{"compound": "mercuric telluride", "space_group": "F-43m, No. 216", "method": "GGA-PBEsol", "unit cell dimension a [Å]": 6.518, "mass per unit volume [g/cm^3]": 7.874, "mean distance to the closest neighbouring atom [Å]": 2.822, "average distance from Te to its 4 nearest neighbors [Å]": 2.822, "measured": "a = 6.459 Å (293 K), density = 8.17 g/cm³"}
{"compound": "Rb2PtSe2", "space_group": "Immm", "method": "r²SCAN", "unit cell dimension a [Å]": 3.795, "lattice parameter b [Å]": 7.641, "c [Å]": 10.17, "mass per unit volume [g/cm^3]": 5.898, "mean distance to the closest neighbouring atom [Å]": 2.892, "shortest Pt–neighbor distance in the first coordination shell [Å]": 2.498}
{"compound": "chromium hexafluoride", "space_group": "R-3, No. 148", "method": "r²SCAN+rVV10", "remark": "doubtful", "unit cell dimension a [Å]": 4.737, "c [Å]": 13.00, "mean distance to the closest neighbouring atom [Å]": 1.726, "shortest Cr–neighbor distance in the first coordination shell [Å]": 1.726, "longest center-to-vertex distance in the Cr coordination polyhedron [Å]": 1.726}
{"compound": "Co2Ni3Ag", "space_group": "P4/mmm", "system": "-1.5% biaxial strain in the (001) plane", "method": "r²SCAN", "unit cell dimension a [Å]": 2.533, "c [Å]": 10.87, "mass per unit volume [g/cm^3]": 9.563, "mean distance to the closest neighbouring atom [Å]": 2.447, "shortest Ni–neighbor distance in the first coordination shell [Å]": 2.416, "longest center-to-vertex distance in the Ni coordination polyhedron [Å]": 2.755}
{"compound": "Sc2ZnSnN4", "space_group": "Pm, No. 6", "method": "GGA-PBEsol", "unit cell dimension a [Å]": 5.294, "lattice parameter b [Å]": 3.461, "c [Å]": 6.005, "mass per unit volume [g/cm^3]": 4.982, "mean distance to the closest neighbouring atom [Å]": 2.049, "lattice angle β of the conventional cell [degrees]": 90.06}
{"compound": "GaAl3N3P", "space_group": "Amm2, No. 38", "system": "uniaxial strain ε = -1.5% along [010]", "method": "r²SCAN", "unit cell dimension a [Å]": 3.293, "lattice parameter b [Å]": 6.598, "c [Å]": 9.315, "mass per unit volume [g/cm^3]": 3.671, "mean distance to the closest neighbouring atom [Å]": 1.980, "shortest P–neighbor distance in the first coordination shell [Å]": 2.169}
{"compound": "CsK3Cl4", "space_group": "Cmmm", "method": "HSE", "unit cell dimension a [Å]": 9.269, "lattice parameter b [Å]": 13.08, "c [Å]": 4.610, "mass per unit volume [g/cm^3]": 2.330, "mean distance to the closest neighbouring atom [Å]": 3.211, "shortest Cl–neighbor distance in the first coordination shell [Å]": 3.150}
{"compound": "M'-yttrium tantalate", "space_group": "P2/c, No. 13", "system": "+2% isotropic strain within the (100) plane", "method": "r²SCAN", "unit cell dimension a [Å]": 5.049, "lattice parameter b [Å]": 5.569, "c [Å]": 5.411, "mass per unit volume [g/cm^3]": 7.336, "mean distance to the closest neighbouring atom [Å]": 1.980, "shortest Y–neighbor distance in the first coordination shell [Å]": 2.290, "measured": "YTaO4 (M' monoclinic, P2/c): density = 7.55 g/cm³ (lightly doped phosphor); YTaO4 (P2/c): a = 5.108 Å (powder XRD, on the paper's own axes)"}